First-principles data

Pb1 Se1 Sn1 Te1 (Pmm2, orthorhombic), uniaxial strain ε = -1.5% along [100] | HSE | volume 31.4 Å³/atom
Ni1 O6 Sr2 U1 (Fm-3m, cubic) | HSE12s | net magnetic moment 0.20 μB/atom
Ag3 F7 Ti1 (R3m, rhombohedral) | HSE | computed smallest direct gap 3.441 eV | median energy of the optical transitions 9.718 eV
Hf2 N4 Nb1 V1 (P-1, triclinic), P-1 atomic arrangement with 80% mixed pairs | mBEEF (remark: doubtful: it includes the strain energy of another functional's geometry) | energy relative to the Cm order -5.770 meV/atom
Co1 Fe3 Ni7 Pt1 (Pmmm, orthorhombic) | GGA-PBEsol | bulk modulus 227 GPa
Mg2 Pd3 Pt9 Sc2 (Cm, monoclinic), Cm atomic arrangement with 33% mixed pairs | BEEF-vdW | density of states within about 0.4 eV of the Fermi level 0.775 states/eV per atom
Ga1 In5 P3 Sb3 (Pmm2, orthorhombic) | LDA | computed band gap 0.00 eV
Pb3 Te7 Zn4 (Cm, monoclinic) | GGA-PBEsol (remark: without LO-TO splitting) | highest zone-center phonon frequency 190 cm-1
As2 B1 Ga2 P1 (Imm2, orthorhombic), biaxially strained by +2% in the (001) plane | GGA-PBEsol | volume 18.9 Å³/atom
Fe1 Ga1 Y1 (P4/nmm, tetragonal), biaxially strained by +2% in the (110) plane | r²SCAN | lattice constant a 4.274 Å | lattice constant c 6.375 Å | density 6.118 g/cm³ | mean distance to the nearest neighbour 2.573 Å | shortest distance from Ga to its first shell of neighbours 2.442 Å | longest distance from Ga to its first shell of neighbours 2.442 Å
C28H30O2S2 (P-1, triclinic) | rVV10 | mean electron effective mass 1.86 m_e
Mg1 Pb1 Sn1 Te3 (C2/m, monoclinic), C2 atomic arrangement with 57% mixed pairs | AK13 (remark: doubtful: a label or description may not fit the structure that was computed) | onset of strong absorption (10 per μm) 1.461 eV | reflectance at 589 nm 47.38 % | refractive index at 589 nm 4.514 | extinction coefficient at 589 nm 1.978 | refractive index at 193 nm 1.643 | extinction coefficient at 193 nm 1.269
Cs2KSnOF5 (I4mm), -2.4% uniaxial strain along [110], other dimensions held | HSE12 | computed smallest direct gap 5.280 eV
Si1 W2 (P-31m, trigonal), biaxially strained by +2% in the (0001) plane | HSE | density of states within about 0.2 eV of the Fermi level 0.311 states/eV per atom
ordered Ge1.5Si1.5C2 (R3m, rhombohedral) | GGA-PBEsol | density of states within about 0.2 eV of the Fermi level 0.218 states/eV per atom
C30H36Br2N2O4 (P-1, triclinic), at 1.5 GPa | r2SCAN+D4 | volume 8.4 Å³/atom; vs measured: C30H36Br2N2O4 (P-1) at ambient pressure: volume = 9.52 Å³/atom (153 K, diffraction)
Bi1 Cs3 Cu1 Rb2 Sb1 (R3m, rhombohedral) | GLLB-SC (remark: doubtful) | hole mass (harmonic mean over directions) 1.428 m_e
Fe2 Ni3 Pd3 (Pmmm, orthorhombic) | GGA-PBEsol | bulk modulus 209 GPa
Co2 Ni3 Pd2 (R3m, rhombohedral) | EAM (force field) | shear modulus (Hill average) 59.81 GPa | Young's modulus (Hill average) 159.8 GPa | elastic constant C11 258.0 GPa | elastic constant C12 121.0 GPa | elastic constant C13 104.8 GPa | elastic constant C33 281.2 GPa
C4H6Cl10Si4 (P-1, triclinic) | rVV10 | computed band gap 4.78 eV
Mg1 Na2 S4 Si1 (I-42m, tetragonal) | r²SCAN | hole mass (harmonic mean over directions) 1.023 m_e
C18H10Cl2P2 (P2_1/c, monoclinic) | LDA | mean electron effective mass 3.06 m_e
CuGaTeS (Cc), -1% biaxial strain in the (001) plane | PET-MAD-S 1.6 (machine-learned potential) | volume 22.5 Å³/atom
Ga1 Ru8 (I4/mmm, tetragonal) | GAM | formation energy -0.04 eV/atom